Calculated properties

| Formula | Symmetry | System | Theory | Result | measured |
|---|---|---|---|---|---|
| rhombohedral Cu₃AsSe₃S | R3m, no. 160 | - | DFT-PBEsol | mass density 5.861 g/cc; mean NN distance 2.353 Å; cell parameter a 7.631 Å; c-axis lattice parameter 9.010 Å; ⟨d_NN⟩ (As site, 4-fold coordination) 2.394 Å | - |
| tetragonal ordered SrHf₀.₅Zr₀.₅O₃ | P4/m, no. 83 | - | DFT-PBE | mass density 6.372 g/cc; mean NN distance 2.200 Å; cell parameter a 5.802 Å; c-axis lattice parameter 4.187 Å; ⟨d_NN⟩ (Zr site, 6-fold coordination) 2.102 Å | - |
| orthorhombic Al₃PAs₂ | Imm2, no. 44 | - | DFT-PBEsol | mass density 3.283 g/cc; mean NN distance 2.401 Å; cell parameter a 3.970 Å; cell length b 11.90 Å; c-axis lattice parameter 5.605 Å; ⟨d_NN⟩ (Al site, 4-fold coordination) 2.430 Å | - |
| Al2NCl | P3m1 | - | rVV10 | mass density 2.295 g/cc; mean NN distance 2.178 Å; cell parameter a 3.167 Å; c-axis lattice parameter 34.46 Å; ⟨d_NN⟩ (Al site, 3-fold coordination) 2.178 Å | - |
| rhombohedral Li₁₆Ta₂N₈O | R3̄, no. 148 | - | DFT-PBE | mass density 3.795 g/cc; mean NN distance 2.010 Å; cell parameter a 5.980 Å; c-axis lattice parameter 25.47 Å; ⟨d_NN⟩ (Ta site, 4-fold coordination) 1.967 Å | - |
| cubic dicopper oxide (Cu₂O) | Pn3̄m, no. 224 | -0.75% biaxial strain in the (001) plane | DFT-PBEsol | mass density 6.281 g/cc; mean NN distance 1.832 Å; d_min(O–first shell) 1.832 Å; maximum first-shell O–neighbour separation r_max 1.832 Å; strain perpendicular to the (001) plane 1.331 % | unstrained Cu2O (cubic, Pn-3m): density 6 g/cm³ (298 K) |
| cubic CoPt | Pm3̄m, no. 221 | - | DFT-PBEsol | mass density 16.10 g/cc; mean NN distance 2.572 Å; cell parameter a 2.970 Å; ⟨d_NN⟩ (Pt site, 8-fold coordination) 2.572 Å | CoPt (P4/mmm): density 15.5 g/cm³ (equiatomic permanent-magnet alloy) |
| monoclinic YAl₃O₆ | Pm, no. 6 | - | DFT-PBE | mass density 3.930 g/cc; mean NN distance 1.859 Å; cell parameter a 4.886 Å; cell length b 3.052 Å; c-axis lattice parameter 7.533 Å; ∠(a, c) of the conventional cell 90.22 deg | - |
| orthorhombic Ta₃WO₈ | Cmmm, no. 65 | - | DFT-r2SCAN | mass density 10.19 g/cc; mean NN distance 1.997 Å; cell parameter a 7.021 Å; cell length b 7.040 Å; c-axis lattice parameter 5.638 Å; ⟨d_NN⟩ (Ta site, 6-fold coordination) 2.052 Å | - |
| Co2Ni2Ag | R-3m | - | DFT-PBEsol | mass density 9.662 g/cc; mean NN distance 2.441 Å; cell parameter a 2.555 Å; c-axis lattice parameter 31.29 Å; ⟨d_NN⟩ (Ag site, 12-fold coordination) 2.648 Å | - |
| orthorhombic ordered ZnSe₀.₇₅Te₀.₂₅ | Pmm2, no. 25 | - | DFT-PBEsol | mass density 5.477 g/cc; mean NN distance 2.466 Å; cell parameter a 4.069 Å; cell length b 8.139 Å; c-axis lattice parameter 5.731 Å; ⟨d_NN⟩ (Zn site, 4-fold coordination) 2.490 Å | - |
| hexagonal TlScS₂ | P6₃/mmc, no. 194 | - | DFT-PBEsol | mass density 5.870 g/cc; mean NN distance 2.714 Å; cell parameter a 3.728 Å; c-axis lattice parameter 14.73 Å; ⟨d_NN⟩ (Sc site, 6-fold coordination) 2.576 Å | a = 3.761, c = 14.942 Å (powder) |
| monoclinic FeCoMn₂B₄ | Pm, no. 6 | - | DFT (LDA) | mass density 7.287 g/cc; mean NN distance 1.942 Å; cell parameter a 3.955 Å; cell length b 2.970 Å; c-axis lattice parameter 5.197 Å; ∠(a, c) of the conventional cell 90.36 deg | - |
| rhombohedral LaAuO₂ | R3̄m, no. 166 | - | DFT-PBE | mass density 7.691 g/cc; cell parameter a 3.898 Å | - |
| TaW2CN2 | Amm2 | - | DFT-PBEsol | mass density 15.69 g/cc; mean NN distance 2.181 Å; cell parameter a 2.850 Å; cell length b 2.903 Å; c-axis lattice parameter 15.06 Å; ⟨d_NN⟩ (Ta site, 6-fold coordination) 2.227 Å | - |
| tetragonal PtCd₃Se₃Te | P4/mmm, no. 123 | - | DFT-PBEsol | mass density 8.517 g/cc; mean NN distance 2.780 Å; cell parameter a 5.608 Å; c-axis lattice parameter 5.560 Å; ⟨d_NN⟩ (Cd site, 6-fold coordination) 2.796 Å | - |
| monoclinic ordered CdSe₀.₂₅Te₀.₇₅ | Pm, no. 6 | - | DFT-PBEsol | mass density 5.792 g/cc; mean NN distance 2.726 Å | - |
| trigonal Ni₂Ga₃ | P3̄m1, no. 164 | - | DFT-PBE | mass density 7.661 g/cc; mean NN distance 2.453 Å; cell parameter a 4.072 Å; c-axis lattice parameter 4.930 Å; average first-shell bond length around the Ga site 2.647 Å | a = 4.05, c = 4.89 Å (D5_13) |
| rhombohedral YSc₃As₄ | R3̄m, no. 166 | - | DFT-PBEsol | mass density 5.218 g/cc; mean NN distance 2.736 Å; cell parameter a 3.894 Å; c-axis lattice parameter 38.06 Å; ⟨d_NN⟩ (As site, 6-fold coordination) 2.752 Å | - |
| tetragonal Sr₃CoFe₂O₆ | P4/mmm, no. 123 | - | DFT-PBE | mass density 5.433 g/cc; mean NN distance 2.121 Å; cell parameter a 3.910 Å; c-axis lattice parameter 10.59 Å; ⟨d_NN⟩ (Co site, 4-fold coordination) 1.955 Å | - |
| tetragonal LaPd₂Si₂ | I4/mmm, no. 139 | - | DFT-PBE | mass density 7.332 g/cc; mean NN distance 2.622 Å; cell parameter a 4.304 Å; c-axis lattice parameter 9.973 Å; ⟨d_NN⟩ (La site, 16-fold coordination) 3.284 Å | a = 4.284, c = 9.862 Å (ThCr2Si2-type tetragonal, powder X-ray diffraction) |
| tetragonal TaGe | I4₁md, no. 109 | - | DFT-PBEsol | mass density 12.03 g/cc; mean NN distance 2.599 Å; cell parameter a 3.440 Å; c-axis lattice parameter 11.84 Å; ⟨d_NN⟩ (Ge site, 6-fold coordination) 2.622 Å | - |
| Bi2O2Te | R-3m | - | PBE+D3(BJ) | mass density 8.911 g/cc; mean NN distance 2.502 Å; cell parameter a 3.852 Å; c-axis lattice parameter 25.13 Å; ⟨d_NN⟩ (Te site, 6-fold coordination) 3.214 Å | - |
| rhombohedral CuTaO₃ | R3̄c, no. 167 | - | DFT-PBEsol | mass density 8.868 g/cc; mean NN distance 1.978 Å; cell parameter a 5.168 Å; c-axis lattice parameter 14.21 Å; ⟨d_NN⟩ (Cu site, 3-fold coordination) 1.973 Å | - |